Computed values

With GGA-PBEsol, we obtain for Ba2SrO3 [#71] (Imm2 site ordering) an atomic volume of 19 Å^3/atom.
Calculations on H4PbPCl3 [#146] with HSE yield a calculated E_g (direct) of 2.684 eV.
Calculations on Hf4Al3 [#191] (ε_biax = +3% in the (0001) plane) with PET-OMat-S (machine-learned potential) yield a strain-induced change in total energy of 19.90 meV per atom and a mean in-plane stress σ_∥ (positive = tensile) of 5.583 GPa.
With rev-vdW-DF2, we obtain for GeSc4Se7 [#164] ([11-20] axis strained uniaxially by +1.5%) a strain-induced change in total energy of 1.354 meV per atom and a longitudinal stress in uniaxial tension (+) or compression (−) of 1.251 GPa.
Calculations on MgMnSi [P4/nmm] with OFR2 (remark: doubtful: it includes the strain energy of another functional's geometry) yield a formation energy from the elements of -0.3 eV atom⁻¹.
In experiments on Mg2SiO4 (Pnma), the formation enthalpy is -2174 kJ/mol (298 K). Calculations on Mg2SiO4 [#164] with vdW-DF2 (remark: doubtful: it includes the strain energy of another functional's geometry) yield a formation energy from the elements of -3.0 eV atom⁻¹.
With r2SCAN+D3(BJ), we obtain for C28H20N2O2S2 [#14] a lowest ω_opt(Γ) (< 0 if imaginary) of 30.04 cm-1.
With HSE, we obtain for ScHfNi4Al2 [#187] a bulk modulus B_0 of 143 GPa.
With r²SCAN, we obtain for Rh3Zn2In [#123] an electronic DOS in a window of about ±0.2 eV centered on the Fermi energy of 0.373 states/eV per atom, a G_VRH of 83.18 GPa, a Young's modulus (Voigt–Reuss–Hill average) of 217.3 GPa, a C11 of 262.8 GPa, a C12 of 145.6 GPa and a C13 of 147.6 GPa.
With HSE, we obtain for CsNa3S2 [#115] a calculated band gap E_g of 2.6 eV.
Calculations on IrCo2Cu2Al [#44] (at 12 gigapascals) with GGA-PBEsol yield an electronic DOS in a window of about ±0.2 eV centered on the Fermi energy of 1.045 states/eV per atom, a spin polarization P close to the Fermi level of -46.93 % and a largest single-site spin moment (m_max) of 1.128 μ_B.
With HSE, we obtain for Ni2AgCuAl6 [#156] (remark: doubtful: it includes the strain energy of another functional's geometry) a formation energy from the elements of -0.4 eV atom⁻¹.
With HSE, we obtain for hexagonal Na2CO3 (ε_biax = -1.5% in the (0001) plane) an ε_⊥ (normal to the (0001) plane) of 1.593 %.
Calculations on BaYPd4 [#216] with r²SCAN yield a reflectivity R(λ = 589 nm) of 55.71 %, a 589 nm refractive index of 2.863, an imaginary part of the refractive index at 589 nm of 3.307, a 193 nm refractive index of 1.009 and an imaginary part of the refractive index at 193 nm of 1.676.
Calculations on VMoPd8 [#83] (in the unit cell of VMoNi8) with GGA-PBEsol yield an electronic DOS in a window of about ±0.2 eV centered on the Fermi energy of 0.675 states/eV per atom, a G_VRH of 226.1 GPa, a Young's modulus (Voigt–Reuss–Hill average) of 615.0 GPa, a C11 of 981.9 GPa, a C12 of 559.5 GPa and a C13 of 652.6 GPa.
Calculations on Pb8S5SeTe2 [#10] ([001] axis strained uniaxially by +1.5%) with PET-MAD-S 1.6 (machine-learned potential) yield a strain-induced change in total energy of 0.837 meV per atom and a longitudinal stress in uniaxial tension (+) or compression (−) of 0.609 GPa.
With PET-OMat-S (machine-learned potential), we obtain for Y2Hf3NbRh6 [#107] a lowest ω_opt(Γ) (< 0 if imaginary) of 49.10 cm-1.
With r2SCAN-L, we obtain for CaMgAu4 [#216] an electronic DOS in a window of about ±0.2 eV centered on the Fermi energy of 0.541 states/eV per atom.
With r²SCAN, we obtain for davemaoite (CaSiO3) [#221] (ε_biax = -1.5% in the (001) plane) a calculated E_g (direct) of 6.129 eV.
Calculations on NaBi2 [Fd-3m] with MACE-MPA-0 (machine-learned potential) (remark: without LO-TO splitting) yield a highest-frequency Γ mode without LO–TO splitting of 81 cm-1.
With SevenNet-l3i5 (machine-learned potential), we obtain for Zr8C4N [#115] a lowest ω_opt(Γ) (< 0 if imaginary) of 108.4 cm-1.
In the lab, SiO2 (amorphous, fused quartz fiber) shows a density of 2.2 g/cm³. With GGA-PBEsol, we obtain for fluorite-type SiO2 a density ρ of 4.245 g/cc, an avg. NN distance r_NN of 1.969 Å, a unit cell dimension a of 4.547 Å and a shortest Si nearest-neighbor distance of 1.969 Å.
Calculations on Pd2AlSi [#14] with r²SCAN yield an electronic DOS in a window of about ±0.4 eV centered on the Fermi energy of 0.222 states/eV per atom.
With r²SCAN, we obtain for MgAt2 [#122] a directionally averaged hole effective mass (harmonic mean) of 0.801 mₑ, a G_VRH of 4.29 GPa, a Young's modulus (Voigt–Reuss–Hill average) of 10.81 GPa, a C11 of 11.17 GPa and a C12 of 2.96 GPa.
Calculations on Ca2H3Br [P-3m1] with DSH yield a calculated E_g (direct) of 3.466 eV.
Calculations on ilmenite CdSnO3 [R-3] (+1.2% uniaxial strain along [1-100]) with GGA-PBEsol yield a strain-induced change in total energy of 0.956 meV per atom and a longitudinal stress in uniaxial tension (+) or compression (−) of 1.971 GPa.
Experiment gives NiNb2O6 (Pbcn) a volume of 11.16 Å³/atom (diffraction). Calculations on NiNb2O6 [#65] with GGA-PBEsol (remark: not the ground state) yield an atomic volume of 11 Å^3/atom.
With r²SCAN, we obtain for Pt4Ag3Sn [#139] (ε_biax = -2.4% in the (110) plane) an atomic volume of 16 Å^3/atom.
Calculations on Au2AlGaSSe3 [#1] with r²SCAN (remark: doubtful: two programs disagree under PBEsol) yield an electron effective mass of 0.31 mₑ.
With r²SCAN, we obtain for CuGaF4 [#215] (at 4 gigapascals) (remark: doubtful) an atomic volume of 14 Å^3/atom.
Experiment gives C12H14N4O2 (P21/c) at ambient pressure a volume of 9.33 Å³/atom (288 K, diffraction). With PET-OMat-S+D3(BJ) (machine-learned potential), we obtain for C12H14N4O2 [#14] (at 6 gigapascals) an atomic volume of 7 Å^3/atom.
With HSE06+D3, we obtain for Sr2TeBr2 [#166] a C33 of 16.02 GPa, a C44 of 5.29 GPa and a Poisson's ratio (Hill) of 0.267.